Simulation summary

We ran r2SCAN on CaSe2 [Pa-3] and found that its r2SCAN gap without the coupling is 2.40 eV.
When bismuth fluoride [Cmcm, orthorhombic] is calculated with r2SCAN, the r2SCAN gap without the coupling is 5.49 eV.
When SrCaTi2N4 [P4mm, tetragonal] is calculated with r2SCAN, the r2SCAN gap without the coupling is 1.17 eV.
When K2Cu2TiS4 [P42/mcm, tetragonal] is calculated with r2SCAN, the r2SCAN gap without the coupling is 1.83 eV. As measured, it has a band gap of 2.04 eV (optical absorption).
We ran r2SCAN on K4CaU3O12 [Im-3m] and found that its r2SCAN gap without the coupling is 2.40 eV.
When K2ZnSiSe4 [Fddd, orthorhombic] is calculated with r2SCAN, the r2SCAN gap without the coupling is 3.04 eV.
When TlAsS2 [P21/c] is calculated with r2SCAN, the r2SCAN gap without the coupling is 1.77 eV. Experimentally, it has a band gap of 1.8 eV (lorandite).
We ran r2SCAN on Ba2SrSnS4 [Imma, orthorhombic] and found that its r2SCAN gap without the coupling is 1.88 eV.
When K2Zn(H2P2O7)2·2H2O [P-1, triclinic] is calculated with r2SCAN, the r2SCAN gap without the coupling is 5.86 eV.
When CaTiN2 [Pna21, orthorhombic] is calculated with r2SCAN, the r2SCAN gap without the coupling is 2.38 eV.
When Rb3ScNb2O8 [P-3m1, trigonal] is calculated with r2SCAN, the r2SCAN gap without the coupling is 4.48 eV.
When NaLi2CoH6 [P-3m1] is calculated with r2SCAN, the r2SCAN gap without the coupling is 2.44 eV.
We ran r2SCAN on lithium hexafluoroantimonate(V) [R-3, rhombohedral] and found that its r2SCAN gap without the coupling is 6.25 eV.
We ran r2SCAN on BaSrV4N8 [P-31m] and found that its r2SCAN gap without the coupling is 1.60 eV.
We ran r2SCAN on CuAuAl2Te4 [Pmn21, orthorhombic] and found that its r2SCAN gap without the coupling is 1.03 eV.
When SrGe6N8 [Imm2, orthorhombic] is calculated with r2SCAN, the r2SCAN gap without the coupling is 3.42 eV.
We ran r2SCAN on Sr2SnO2S2 [C2/m, monoclinic] and found that its r2SCAN gap without the coupling is 2.91 eV.
When CaGeSeO6 [P-31c, trigonal] is calculated with r2SCAN, the r2SCAN gap without the coupling is 3.72 eV.
When K3ReO2(CN)4 [P-1, triclinic] is calculated with r2SCAN, the r2SCAN gap without the coupling is 2.84 eV.
When Na4PbCl6 [Cmcm, orthorhombic] is calculated with r2SCAN, the r2SCAN gap without the coupling is 4.66 eV.
When LaAg3Se3 [R-3, rhombohedral] is calculated with r2SCAN, the r2SCAN gap without the coupling is 1.38 eV.
We ran r2SCAN on Na3Sc3HfO8 [R-3m, rhombohedral] and found that its r2SCAN gap without the coupling is 4.56 eV.
When CsZnAlF6 [Imma, orthorhombic] is calculated with r2SCAN, the r2SCAN gap without the coupling is 5.87 eV.
We ran r2SCAN on HgSnGeO5 [C2/c] and found that its r2SCAN gap without the coupling is 1.70 eV.